CdI2-type nickel(IV) oxide
functional: PET-MAD-S 1.6+D3(BJ) (machine-learned potential)
remark: without LO-TO splitting
highest phonon wavenumber at q = 0 (without LO–TO splitting): 652 cm-1

trigonal Cr2 Sb2 Sr1 (space group P3̄m1)
functional: DFT-PBEsol
remark: without LO-TO splitting
highest phonon wavenumber at q = 0 (without LO–TO splitting): 207 cm-1

rhombohedral Cu1 Pd2 Sn4 (space group R3̄m), +1.6% biaxial strain in (101̄0), no Poisson relaxation
functional: DFT-r2SCAN
remark: without LO-TO splitting
highest phonon wavenumber at q = 0 (without LO–TO splitting): 193 cm-1

tetragonal Ca1 S5 Sr4 (space group I4/mmm)
functional: SevenNet-l3i5+D3(BJ) (machine-learned potential)
remark: without LO-TO splitting
highest phonon wavenumber at q = 0 (without LO–TO splitting): 285 cm-1

rhombohedral vanadium diboride (space group R3̄m), +0.8% [0001] uniaxial strain
functional: DFT-PBEsol
remark: without LO-TO splitting
highest phonon wavenumber at q = 0 (without LO–TO splitting): 1010 cm-1

monoclinic H1 La1 O3 Se1 (space group P2₁/m), fixed LaSeO₃F cell
functional: SevenNet-l3i5+D3(BJ) (machine-learned potential)
remark: without LO-TO splitting
highest phonon wavenumber at q = 0 (without LO–TO splitting): 1073 cm-1

trigonal Ag1 F6 Ge1 Tl1 (space group P312), -4.5% biaxial strain in (0001), no Poisson relaxation
functional: DFT-r2SCAN
remark: without LO-TO splitting
highest phonon wavenumber at q = 0 (without LO–TO splitting): 619 cm-1

stannite copper cadmium tin sulphide, +2.4% [100] uniaxial strain
functional: PET-MAD-S 1.6 (machine-learned potential)
remark: without LO-TO splitting
highest phonon wavenumber at q = 0 (without LO–TO splitting): 328 cm-1

monoclinic Cd2 Cs2 S1 Se2 (space group C2/m), -2% (100) biaxial strain
functional: SevenNet-0+D3(BJ) (machine-learned potential)
remark: without LO-TO splitting
highest phonon wavenumber at q = 0 (without LO–TO splitting): 288 cm-1

monoclinic sulfur(VI) oxide (space group P2₁/c), +2.25% biaxial strain in (001), no Poisson relaxation
functional: SevenNet-l3i5+D3(BJ) (machine-learned potential)
remark: without LO-TO splitting
highest phonon wavenumber at q = 0 (without LO–TO splitting): 1429 cm-1

rhombohedral Ga5 P4 Sb1 (space group R3m), under an applied pressure of 3 GPa
functional: DFT-r2SCAN
remark: without LO-TO splitting
highest phonon wavenumber at q = 0 (without LO–TO splitting): 396 cm-1

cubic Cs2 H6 Ir1 K1 (space group Fm3̄m)
functional: DFT (LDA)
remark: without LO-TO splitting
highest phonon wavenumber at q = 0 (without LO–TO splitting): 2025 cm-1

orthorhombic tellurium(IV) oxide (space group Pmc2₁)
functional: PET-MAD-S 1.6+D3(BJ) (machine-learned potential)
remark: without LO-TO splitting
highest phonon wavenumber at q = 0 (without LO–TO splitting): 796 cm-1
observed: TeO2 (P41212): highest zone-centre phonon 786 cm⁻¹ (at 85 K, by Raman scattering, on a single crystal)

Ag3SbTe3 (space group R3c)
functional: DFT-PBEsol
remark: without LO-TO splitting
highest phonon wavenumber at q = 0 (without LO–TO splitting): 160 cm-1

orthorhombic antimonic oxide (space group Fdd2)
functional: DFT-PBEsol
remark: without LO-TO splitting
highest phonon wavenumber at q = 0 (without LO–TO splitting): 833 cm-1

tetragonal Be1 Cd2 Mg1 Te4 (space group P4̄2m), -1.6% (001) biaxial strain
functional: DFT-PBEsol
remark: without LO-TO splitting
highest phonon wavenumber at q = 0 (without LO–TO splitting): 415 cm-1

tetragonal Co2 Sn2 Sr1 (space group I4/mmm)
functional: SevenNet-0 (machine-learned potential)
remark: doubtful: it relaxed to a cell whose proportions differ from the given one's by over 8%; without LO-TO splitting
highest phonon wavenumber at q = 0 (without LO–TO splitting): 204 cm-1

trigonal Al1 As1 Ga2 P2 (space group P3m1)
functional: PET-MAD-S 1.6 (machine-learned potential)
remark: without LO-TO splitting
highest phonon wavenumber at q = 0 (without LO–TO splitting): 432 cm-1

hexagonal B1 C1 Cs1 (space group P6̄m2)
functional: PET-OMAD-S (machine-learned potential)
remark: without LO-TO splitting
highest phonon wavenumber at q = 0 (without LO–TO splitting): 745 cm-1

Ca3Al (space group P-6m2)
functional: DFT-PBEsol
remark: without LO-TO splitting
highest phonon wavenumber at q = 0 (without LO–TO splitting): 236 cm-1

orthorhombic silver(I) dicyanamide (space group Cmcm)
functional: rev-vdW-DF2
remark: without LO-TO splitting
highest phonon wavenumber at q = 0 (without LO–TO splitting): 2379 cm-1

NiPt (space group Pm-3m)
functional: vdW-DF3-opt2
remark: without LO-TO splitting
highest phonon wavenumber at q = 0 (without LO–TO splitting): 214 cm-1

Mg2SnGeS6 (space group R3)
functional: DFT-r2SCAN
remark: without LO-TO splitting
highest phonon wavenumber at q = 0 (without LO–TO splitting): 361 cm-1

orthorhombic Si1 V1 (space group Pnma), fixed TiSi cell
functional: DFT-r2SCAN
remark: without LO-TO splitting
highest phonon wavenumber at q = 0 (without LO–TO splitting): 403 cm-1

Ga5P2As3 (space group I-4m2)
functional: PET-OMat-S (machine-learned potential)
remark: without LO-TO splitting
highest phonon wavenumber at q = 0 (without LO–TO splitting): 346 cm-1

rhombohedral P2 Y1 Zr1 (space group R3̄m)
functional: DFT-r2SCAN
remark: without LO-TO splitting
highest phonon wavenumber at q = 0 (without LO–TO splitting): 348 cm-1

orthorhombic B2 Mn2 Rh1 (space group Cmmm)
functional: DFT-r2SCAN
remark: without LO-TO splitting
highest phonon wavenumber at q = 0 (without LO–TO splitting): 788 cm-1

BaCa2O3 (space group Immm)
functional: rigid-ion Morse (force field)
remark: without LO-TO splitting
highest phonon wavenumber at q = 0 (without LO–TO splitting): 493 cm-1

orthorhombic magnesium orthostannate (space group Cmc2₁)
functional: DFT-PBEsol
remark: without LO-TO splitting
highest phonon wavenumber at q = 0 (without LO–TO splitting): 678 cm-1

orthorhombic C4 Fe1 O4 (space group Ibam), fixed RuC₄O₄ cell
functional: rVV10
remark: without LO-TO splitting
highest phonon wavenumber at q = 0 (without LO–TO splitting): 2084 cm-1

BaCaSbBr (space group R-3m)
functional: DFT-PBEsol
remark: without LO-TO splitting
highest phonon wavenumber at q = 0 (without LO–TO splitting): 179 cm-1

cubic Co1 La3 Sn1 (space group Pm3̄m)
functional: DFT-HSE06
remark: without LO-TO splitting
highest phonon wavenumber at q = 0 (without LO–TO splitting): 124 cm-1